Simulation summary

crystal, space group, case, measured, functional, remark, result
Pb3ZrTi2O9, P4mm, -2% biaxial strain in the (001) plane, -, DFT-PBEsol, -, atomic volume 13.2 Å³ per atom
Cd2SnGeO6, R3, -, -, DFT-PBE, -, incompressibility 149 GPa
GeSc2Se2Te2, P1, -, -, DFT-PBEsol, -, relative energy vs. Imm2 ordering 30.70 meV per atom
RbCsAu6S4, Cm, -, -, DFT-PBE, -, ΔH_f -0.35 eV atom⁻¹
cubic SrTiO3, Pm-3m, -, "band gap 3.1 eV (perovskite, indirect)", GW (G0W0 from LDA), -, theoretical energy gap 3.27 eV
Fe3Co3PtNi5, Pm, uniaxially strained by +1.2% along [001], -, PET-OMat-S (machine-learned potential), -, atomic volume 11.5 Å³ per atom
LiInCo4Se8, F-43m, -, -, PET-OMat-S (machine-learned potential), -, Hill shear modulus 16.10 GPa; VRH Young's modulus 44.69 GPa; elastic stiffness constant C11 78.96 GPa; elastic stiffness constant C12 60.48 GPa; elastic stiffness constant C44 23.35 GPa; Voigt-Reuss-Hill Poisson ratio ν_VRH 0.388
In3PAsSb, P3m1, -, -, DFT-PBEsol, -, length of lattice vector a 4.351 Å; c-axis lattice parameter 10.70 Å; D_calc 5.416 g cm⁻³; average nearest-neighbor distance ⟨d_NN⟩ 2.620 Å
SrCaSn2O6, P4/mmm, at the lattice parameters of SrPbSn2O6, -, DFT-PBE, -, electron effective mass 0.13 mₑ
RuCuAl2, Cmmm, -, -, DFT (LDA), -, lowest optical-branch frequency at the BZ center (negative for an imaginary mode) 63.34 cm^-1
ordered Sc2Se1.5Te1.5, P2/m, -, -, PBE+D3(BJ), doubtful: the gap is so narrow that the bands may be inverted, electron effective mass 0.37 mₑ
Ti2NbAl9, C2/m, -, -, MACE-MPA-0 (machine-learned potential), -, ΔH_f -0.42 eV atom⁻¹
niobium dioxide (NbO2), C2/m, "biaxial ε_∥ = +2.25%, (001) plane", unstrained NbO2 (I41/a): volume 11.59 Å³/atom (diffraction), DFT-PBE, -, atomic volume 14.1 Å³ per atom
Ag6Al5InO12, P-31m, -, -, DFT-PBEsol, -, atomic volume 11.5 Å³ per atom
Ba2BiTaO6, Pmm2, -, "Ba2BiTaO6 (R-3): band gap 3.2 eV (film, 40 nm, optical absorption)", vdW-DF-C09, -, theoretical smallest valence-to-conduction band gap at the same k-point 2.214 eV
rock-salt lead(II) selenide, Fm-3m, "uniaxial ε_[110] = +1.6%, ε_⊥ = 0", -, DFT-PBEsol, -, average nearest-neighbor distance ⟨d_NN⟩ 3.052 Å; distance from selenium to the closest atom in its first coordination shell 3.052 Å; maximum first-shell Se–neighbour separation r_max 3.076 Å
β-Cu2HgI4, I-42m, +2.4% biaxial strain in the (100) plane, "unstrained Cu2HgI4 (I-42m): a = 6.07, c = 12.15 Å (powder); unstrained Cu2HgI4 (tetragonal (red), I-42m): density 6.116 g/cm³", DFT (r2SCAN), -, c-axis lattice parameter 12.92 Å; D_calc 5.826 g cm⁻³; average nearest-neighbor distance ⟨d_NN⟩ 2.654 Å; distance from iodine to the closest atom in its first coordination shell 2.618 Å; maximum first-shell I–neighbour separation r_max 2.865 Å; out-of-plane strain ε_⊥ for the (100) orientation -2.858 %
SnGeTe2, P21/m, -, -, DFT (LDA), doubtful: the gap is so narrow that the bands may be inverted, reciprocal of the direction-averaged inverse hole effective mass 0.093 mₑ
Fe3CoPt2, P3m1, -, -, DFT-PBEsol, -, atomic volume 12.8 Å³ per atom
ordered Sn0.5Si0.5O2, Cmmm, "biaxial ε_∥ = +0.75%, (010) plane", -, PW91, -, energy relative to the unstrained structure 2.366 meV per atom; ⟨σ_∥⟩ (tension positive) 4.747 GPa
L12 ScIn3, -, -, -, PET-OMAD-S (machine-learned potential), -, ΔH_f -0.37 eV atom⁻¹
NaFeW2O8, P2/c, -, -, DFT (r2SCAN), -, "theoretical k-mesh bandgap (can be wider than the actual bandgap, values under 0.1 eV given as 0) 1.95 eV"
PtPdSi2, Pmc21, uniaxially strained by -1% along [001], -, rev-vdW-DF2, -, atomic volume 15.2 Å³ per atom
ordered Ga0.75Al0.25N, Amm2, uniaxially strained by -1% along [010], -, DFT-PBEsol, -, length of lattice vector a 3.157 Å; unit-cell parameter b 6.256 Å; c-axis lattice parameter 8.980 Å; D_calc 5.472 g cm⁻³; average nearest-neighbor distance ⟨d_NN⟩ 1.914 Å; distance from aluminum to the closest atom in its first coordination shell 1.893 Å
ZrSiC2, P3m1, -, -, DFT-PBE, -, theoretical energy gap 1.11 eV
Cu3SbSe4, I-42m, "biaxial ε_∥ = +2%, (001) plane", -, DFT-PBE, -, mean density of states in a window of roughly ±0.2 eV centred on E_F 0.458 states/eV per atom; energy relative to the unstrained structure 3.085 meV per atom; ⟨σ_∥⟩ (tension positive) 0.975 GPa
Fe2Cu2InAl, P-6m2, under 10 GPa pressure, -, DFT-PBEsol, -, net magnetic moment μ 0.70 Bohr magnetons per atom
VSnS4, P3m1, -, -, MACE-MPA-0+D3(BJ) (machine-learned potential), -, atomic volume 19.7 Å³ per atom
SmAlGe, I41md, -, "a = 4.193, c = 14.573 Å (LaPtSi-type tetragonal, 300 K, powder XRD)", DFT (LDA), -, D_calc 6.497 g cm⁻³; average nearest-neighbor distance ⟨d_NN⟩ 2.675 Å; length of lattice vector a 4.182 Å; c-axis lattice parameter 14.61 Å; average distance from the Sm site to its 12 nearest neighbors 3.202 Å
Cu3Au-type PtNi3, -, under 2 GPa pressure, "PtNi3 (Cu3Au type, Pm-3m) at ambient pressure: saturation moment per atom 0.415 μB (0 K, ordered state)", DFT-PBEsol, -, net magnetic moment μ 0.62 Bohr magnetons per atom
potassium tetrafluoroargentate(II) (K2AgF4), I4/mmm, "biaxial ε_∥ = +0.75%, (110) plane", "unstrained K2AgF4 (Cmce): volume 17.95 Å³/atom (200 K, diffraction)", DFT-PBEsol, -, atomic volume 17.5 Å³ per atom
Li2TaNbO6, R-3, at 6 GPa, -, HSE06@PBE, -, theoretical energy gap 4.85 eV